Computed values

Compound  Space group  System  Functional  Remark  Result  lab value
Pd₁₂Au₃Bi  P4/mmm  Ag replacing Pd (site 3 of 5), substituted fraction x = 1/24  PET-OMat-S (machine-learned potential)  -  substitutional energy -0.1 eV  -
Y₄PdGa₁₂  Im3̄m  Sc replacing Y, 12.5% Sc doping  LDA  doubtful  density of states within about 0.4 eV of the Fermi energy 0.262 states/eV per atom  -
Sr₂CaAsPO₈  R3m  -  r²SCAN  -  CBM effective mass 0.49 m_e  -
W₄Mo₃  C2/m  -  r²SCAN  -  a-axis length 9.485 angstrom; length of lattice vector b 4.470 angstrom; c-axis length 5.242 angstrom; density ρ 15.37 g cm⁻³; mean NN distance 2.733 angstrom; cell angle beta (conventional cell) 95.79 deg  -
K₅AuI₄  I4/mmm  -  HSEsol  -  calculated electronic band gap 3.4 eV  -
MgSc₂Co  P4/mmm  (1 1 0)-oriented surface, slab thickness = 4.4 Å  HSE06  -  density of states within about 0.2 eV of the Fermi energy 0.329 states/eV per atom; highest spin moment of any atom 1.601 μB  -
Sc₆SbSe₅  C2/m  (0 1 0)-oriented surface, slab thickness = 17.4 Å  r²SCAN  -  density of states within about 0.2 eV of the Fermi energy 0.513 states/eV per atom  -
Cs₂MoBr₆  Fm3̄m  -  AM05  -  density of states within about 0.4 eV of the Fermi energy 0.431 states/eV per atom; spin polarization around the Fermi energy 99.24 %; highest spin moment of any atom 1.710 μB  -
TaNi₂AlGe₂  I4mm  -  optB88-vdW  doubtful: it includes the strain energy of another functional's geometry  enthalpy of formation -0.1 eV atom⁻¹  -
Sc3Co2Zn3  P-62m  neutral Zn interstitial, 24-atom cell, from the pure elements  PBEsol  -  formation energy 0.0 eV  -
Y2ScN3  P-3m1  (11-20) surface, 5.0 Å film  r²SCAN  -  EA 2.7 eV  -
Mg₂WRh₃  P4/mmm  -  HISS  -  density of states within about 0.4 eV of the Fermi energy 0.432 states/eV per atom  -
Fe6CoPt2Ni  P4mm  Cu substituting for Fe (next to 4 Fe and 8 Pt), 8.33% Cu  r²SCAN  -  density of states within about 0.4 eV of the Fermi energy 0.570 states/eV per atom; spin polarization around the Fermi energy -54.24 %; total spin moment m_s of the cell 38.37 μB; highest spin moment of any atom 3.380 μB  -
Zr₆Al₂P  P6̄2m  (101̄0)-oriented surface, slab thickness = 13.0 Å  MS-B86bl  -  electron work function 3.6 eV  -
ordered Mg₀.₂₅Zn₀.₇₅S  Cm  (0 1 0)-oriented surface, slab thickness = 9.6 Å  PBEsol  -  calculated smallest direct gap 2.723 eV  Mg0.25Zn0.75S (alloy, P63mc): band gap 3.95 eV (film, 300 K, optical transmission)
V₂Pt₉Ga  P4/mmm  Ni replacing Pt (site 1 of 4), 5.56% Ni doping  PBEsol  -  a-axis length 3.864 angstrom; c-axis length 11.54 angstrom; average nearest-neighbor distance at the 12-coordinate dopant site 2.724 angstrom; change in average atomic volume -1.294 %  -